Simulation summary

| Formula | Space group | System | Functional | Remark | Result | experiment |
|---|---|---|---|---|---|---|
| Br4K2Pb | C2/m | - | DFT (PBEsol) | - | bulk modulus B0 14 GPa | - |
| AsBiRh2Ti2 | P-4m2 | - | DFT (PBEsol) | doubtful | one-third of the trace of the high-frequency dielectric tensor 20.73; n∞ (orientational average) 4.553 | - |
| La2AlCd | P4/mmm | - | PET-OMat-S (machine-learned potential) | - | E_form -0.4 eV atom⁻¹ | - |
| Bi2Se3 | R-3c | on the lattice of Bi2S3 | r2SCAN+D4 | doubtful | one-third of the trace of the high-frequency dielectric tensor 16.04; n∞ (orientational average) 4.004 | unstrained Bi2Se3 (R-3m): electronic permittivity 25.6 (in the basal plane, infrared reflectivity) |
| sodium hydrosulfide | I4/m | -2.4% (001) biaxial strain | PBEsol+D3 | - | strain-induced change in total energy 4.532 meV/atom; half-trace of the in-plane stress tensor (compression negative) -1.745 GPa | - |
| C6Si3Ta2Zr | P3m1 | - | hybrid DFT (HSE06) | - | computed Eg 0.0 eV | - |
| SnGe3Si6 | Imm2 | - | r2SCAN+rVV10 | doubtful: the gap is so narrow that the bands may be inverted | electron effective mass m* 0.27 m₀ | - |
| Mg2Nb2O7 | C2/m | - | DFT (PBEsol) | - | electron effective mass m* 1.88 m₀ | - |
| magnesium cyanamide | R-3m | at 8 GPa | DFT (r2SCAN) | - | volumetric strain -6.763 % | - |
| MgGaPO | Pca21 | - | MACE-MPA-0 (machine-learned potential) | - | V/N 16 Å3/atom | - |
| InTi2W | P4/mmm | +2% axial strain in the [110] direction | DFT (r2SCAN) | - | lowest optical phonon frequency at Γ (imaginary shown as negative) 116.5 cm^-1 | - |
| CuHf2Ir | Fm-3m | - | PET-OMat-S (machine-learned potential) | without LO-TO splitting | highest phonon wavenumber at q = 0 (without LO–TO splitting) 136 cm^-1 | - |